Calculated properties

Formula, Symmetry, System, Method, Remark, Result, experiment
Cs₃Au₂I, Immm, -, DFT (LDA), without LO-TO splitting, highest zone-center phonon frequency 110 cm⁻¹, -
Nd2Ni2Ga, Immm, -, SevenNet-l3i5 (machine-learned potential), -, volume 20.0 Å³ per atom, -
tetragonal SrCuO₂, -, "[110], [001] shear strain component = +2.25%", DFT-PBEsol, -, density of states within about 0.2 eV of the Fermi level 0.176 states/eV per atom; mean Fermi velocity 6.816 10⁵ m/s; energy relative to the unstrained cell 1.105 meV/atom; shear stress 1.218 GPa, -
Mg2ZnN2, I4/mmm, +1% uniaxial strain along [100], PET-OMAD-S (machine-learned potential), -, "energy relative to the unstrained cell 0.854 meV/atom; uniaxial stress, positive in tension 2.281 GPa", -
SnSi3Ge6, Cm, +1.12% shear strain between [010] and [100], GFN1-xTB (tight binding), without LO-TO splitting, highest zone-center phonon frequency 348 cm⁻¹, -
KNaCdTe2, I-4m2, -, PET-OMat-S (machine-learned potential), -, volume 35.0 Å³ per atom, -
Nb₃Te₂, I4/mmm, +2% (001) biaxial strain, HSE06+D3(BJ), without LO-TO splitting, highest zone-center phonon frequency 291 cm⁻¹, -
Sn₂Se₃, R3̄m, -, r2SCAN+rVV10, -, density 6.055 g/cm³; mean distance to the nearest neighbour 2.777 Å; lattice constant a 3.980 Å; lattice constant c 28.45 Å; mean distance from the Se site to its first shell of neighbours 2.835 Å, -
BeHg₃TeS₃, R3m, -2.4% uniaxial deformation along [11̄00], MACE-MPA-0 (machine-learned potential), -, "energy relative to the unstrained cell 2.032 meV/atom; uniaxial stress, positive in tension -1.028 GPa", -
W₂S, P4/nmm, -, r2SCAN+D3(BJ), without LO-TO splitting, highest zone-center phonon frequency 299 cm⁻¹, -
TiAgIn, F-43m, -, evGW@r2SCAN, doubtful: the gap is so narrow that the bands may be crossed or inverted, calculated band gap 0.09 eV, -
Pt3Cd, P4/mmm, -, DFT-PBEsol, -, elastic Debye temperature 248.1 K, -
BaTiP₂S₈, P3̄, +4.5% (0001) biaxial strain, DFT-PBEsol, -, calculated band gap 0.78 eV, -
YV₂Ga₂, I4/mmm, at p = 5 GPa, DFT-HSE06, -, lowest optical phonon at the zone centre (negative if imaginary) 148.6 cm⁻¹, -
Li2ZnSnSe2Te2, C2, on the lattice of Li2CdSnSe2Te2, DFT-HSE06, -, calculated smallest direct gap 1.566 eV, -
Cs₂BaMnBr₆, P3̄m1, at the lattice parameters of Cs₂SrMnBr₆, DFT-HSE06, -, calculated band gap 4.33 eV, -
NaAgLi₂ZrO₄, Cm, -, DFT-r2SCAN, -, mean electronic relative permittivity 3.825; long-wavelength refractive index (mean over directions) 1.956, -
TiAl3-type TaNi₃, -, -, MACE-MPA-0 (machine-learned potential), -, volume 12.5 Å³ per atom, volume = 12.26 Å³/atom (diffraction)
MgTe2, Pnnm, -, r2SCAN+D3(BJ)-ATM, -, volume 30.0 Å³ per atom, MgTe2 (Pa-3): volume = 28.89 Å³/atom (diffraction)
CaNi₄AsP₂, P4/mmm, -, DFT-HSE06, -, lowest optical phonon at the zone centre (negative if imaginary) 110.4 cm⁻¹, -
BaZnO₂, Cmcm, -1% (010) biaxial strain, DFT-PBEsol, -, volume 14.9 Å³ per atom, unstrained BaZnO2 (P3121): volume = 17.00 Å³/atom (diffraction)
Sc₃PdGa₃Ge₂, P6̄2m, -, HSE12s+SOC, -, density of states within about 0.2 eV of the Fermi level 0.343 states/eV per atom, -
CaAuF₅, P1̄, +1% (001) biaxial strain, DFT-r2SCAN, doubtful: two programs disagree under PBEsol, lattice constant b 5.135 Å, -
Pd₂Au₂Sn, I4/mmm, -, PET-OMAD-S (machine-learned potential), -, formation energy -0.29 eV per atom, -
ScIrAg₆, Fm3̄m, at the lattice parameters of ScIrRh₆, v2-sregTM, doubtful, density of states within about 0.2 eV of the Fermi level 0.497 states/eV per atom, -
BaCaSe₂, P6₃/mmc, -, MACE-MPA-0+D3(BJ) (machine-learned potential), -, volume 30.4 Å³ per atom, -
MgZnSi₂Sb₃P, P1, -, revTPSS, -, calculated band gap 0.71 eV, -
Sn₄Se₃S₃, P2/m, -, r2SCAN+rVV10, -, formation energy -0.47 eV per atom, -
MgHgTe2, Amm2, -, DFT-PBEsol, -, transverse speed of sound in a polycrystal 1.245 km/s; elastic Debye temperature 128.8 K, -
Nb₂GaAl₃, R3̄m, at p = 3 GPa, r2SCAN+SOC, -, volume 15.3 Å³ per atom, -
SrCdSi, P6₃/mmc, -, PET-MAD-S 1.6 (machine-learned potential), -, formation energy -0.44 eV per atom, -
Mg₂Cd₃Se₅, I4̄m2, -0.5% (001) biaxial strain, DFT-PBEsol, -, volume 27.2 Å³ per atom, -